compound & space group & system & method & calculated lowest direct bandgap [eV] & measured \\
\hline
α-BeO & - & (10-10)-oriented surface, 9.3-Å-thick slab & DFT (PBE) & 6.536 & bulk BeO (P63mc): band gap 10.5 eV (300 K, average over anisotropy) \\
Cd$_2$SSe & P3m1 & (11-20)-oriented surface, 6.3-Å-thick slab & HSE06@PBE & 2.739 & - \\
HfO2 & Pca21 & (100) surface, 7.9 Å film & DFT (r2SCAN) & 4.522 & bulk HfO2 (phase not stated): smallest direct gap 5.9 eV \\
Cs$_2$TiCl$_3$Br$_3$ & R3m & (11-20)-oriented surface, 3.7-Å-thick slab & hybrid DFT (HSE06) & 3.265 & - \\
LiNbS$_3$ & R3c & (11-20)-oriented surface, 9.5-Å-thick slab & DFT (PBEsol) & 1.250 & - \\
3R-WS$_2$ & - & - & HSE06@PBE & 2.404 & smallest direct gap 2.06 eV (3R, 77 K, A exciton transition energy, exciton binding not added) \\
1T-HfS2 & P-3m1 & sheet, 1 layer & hybrid DFT (HSE06) & 2.994 & - \\
B4N3P & Cm & (010) surface, 4.1 Å film & MS2 & 2.034 & - \\
LaCuOS & P4/nmm & (100)-oriented surface, 7.9-Å-thick slab & hybrid DFT (HSE06) & 2.882 & bulk LaCuOS (tetragonal layered LaCuOS-type, P4/nmm): band gap 3.14 eV (powder, optical absorption edge) \\
Ga$_2$TeSe & R3m & - & PBE+D3(BJ) & 0.381 & GaTe0.5Se0.5 (alloy, monoclinic, C2/m): band gap 1.8 eV (nanostructure, photoluminescence) \\
RbYCdAs2 & Cmc21 & (010) surface, 7.5 Å film & PBE0@PBE & 1.718 & - \\
wurtzite SiGe & - & (10-10)-oriented surface, 10.2-Å-thick slab passivated with hydrogen & HSE06@PBE & 1.471 & - \\
Mg4SSe3 & R3m & (11-20) surface, 6.2 Å film & hybrid DFT (HSE06) & 3.750 & - \\
BaSeS3 & P21/m & - & HSE06@PBE & 1.817 & - \\
2H-AlN & - & (11-20)-oriented surface, 6.2-Å-thick slab & HSE06@PBE & 4.088 & bulk AlN (wurtzite, P63mc): band gap 6.0 eV (300 K) \\
HfSiO$_4$ & Cmmm & (010)-oriented surface, 13.0-Å-thick slab & PW91 & 1.574 & - \\
BaCdAsF & P4/nmm & (100)-oriented surface, 6.6-Å-thick slab & DFT (PBEsol) & 0.756 & - \\
Cd2Hg3ZnTe6 & Cm & (010) surface, 13.5 Å film & DFT (r2SCAN) & 1.296 & - \\
GaAlN$_2$ & - & thin film exposing the (100) face, thickness ≈ 10 Å, indexed as {11-20} in the underlying hexagonal cell, In substituted for the outermost Al & DFT (PBE) & 1.424 & - \\
BAl$_2$P$_2$As & Imm2 & - & DFT (PBE) & 1.466 & - \\
Ga$_2$AlAsSb$_2$ & Imm2 & (100)-oriented surface, 8.6-Å-thick slab & DFT (PBEsol) & 0.422 & - \\
Ag$_4$BrClI$_2$ & I4mm & 2D sheet, layer number N = 1 & PBE0@PBE & 3.770 & - \\
alpha-SnS & Pnma & (010) surface, 4.0 Å film & HSE06@PBE & 1.973 & bulk SnS (Pnma): smallest direct gap 1.23 eV (20 K, photoreflectance) \\
PbSnO$_2$ & P4/nmm & 2D sheet, 2L & PBE0@PBE & 3.835 & - \\